First-principles data

Crystal; Space group; Case; measured; Method; Remark; E_form [eV atom⁻¹]
LaCuSeSO8; P3m1; -; -; DFT-LDA; doubtful: it includes the strain energy of another functional's geometry; -1.78
TaCoPtAl; F-43m; -; -; BLYP; -; -0.50
Ti4Ru2NiAl9; P4mm; -; -; vdW-DF-C09; doubtful: it includes the strain energy of another functional's geometry; -0.42
Ba4Sb2S; I4/mmm; -; -; r2SCAN+SOC; -; -1.51
AgCu2PTe4; I-42m; -; -; DFT (PBEsol); -; 0.03
Sc3Au2In; P4/mmm; -; -; PET-OMat-S (machine-learned potential); -; -0.70
GeP4S7; P-3m1; -; -; hybrid DFT (HSE06); doubtful: it includes the strain energy of another functional's geometry; 0.17
Pt4PdNi7; P-1; -; -; DFT (PBEsol); -; -0.04
UAsTe; P4/nmm; -; -; hybrid DFT (HSE06); doubtful: it includes the strain energy of another functional's geometry; -1.16
YGaN2; C2/m; -; -; DFT (r2SCAN); -; -1.01
RbAgSiBr6; P312; -; -; DFT (r2SCAN); -; -1.02
Al3Ga4N4P3; Imm2; -; -; PET-OMat-S (machine-learned potential); doubtful: it includes the strain energy of another functional's geometry; -0.45
Co7Cu; Fm-3m; -; -; DFT (r2SCAN); -; 0.05
WAu3Ni; C2/c; -; -; PET-OMat-S (machine-learned potential); -; 0.29
NiMgAs; F-43m; -; -; DFT (PBEsol); -; -0.43
Zr2NiSi3; Fmmm; -; -; DFT (PBEsol); -; -0.85
Pt4Ni5; I4/mmm; -; -; optPBE-vdW; doubtful: it includes the strain energy of another functional's geometry; -0.04
Ti3Ag2Al; P4/mmm; -; -; vdW-DF-cx; doubtful: it includes the strain energy of another functional's geometry; -0.12
Rb2GeBr3Cl2I; Cm; Cm order with 50% unlike pairs; -; PET-MAD-S 1.6 (machine-learned potential); -; -1.40
Co7Au2; P-31m; -; -; DFT (PBEsol); -; 0.18
Mn3CoPtNi; P4mm; -; -; DFT (PBEsol); -; -0.01
Li2YScTe4; P2/m; -; -; DFT-LDA; -; -1.26
In7P6Sb; R3m; -; -; DFT (PBEsol); -; -0.16
Cr6CoAl; P4/mmm; -; -; DFT (PBEsol); doubtful; 0.08
Ta3W2Mo4; P-3m1; -; -; MACE-MPA-0 (machine-learned potential); -; -0.13
In2Al3P4Sb; Cm; -; -; rSCAN; doubtful: it includes the strain energy of another functional's geometry; -0.51
B2 IrAl; Pm-3m; -; formation enthalpy -185.5 kJ/mol (powder, direct synthesis calorimetry); PET-OMat-S (machine-learned potential); -; -0.95
IrPt4; Immm; -; -; SevenNet-l3i5 (machine-learned potential); -; 0.01
Cs4Au2PBi; Amm2; -; -; optB88-vdW; -; -0.55
CsGdCdSe3; Cmcm; -; -; PET-OMat-S (machine-learned potential); -; -1.39
AuInTe2; I-42d; -; -; DFT (r2SCAN); -; -0.30
HfNi6Ge6; P6/mmm; -; -; MACE-MPA-0 (machine-learned potential); -; -0.34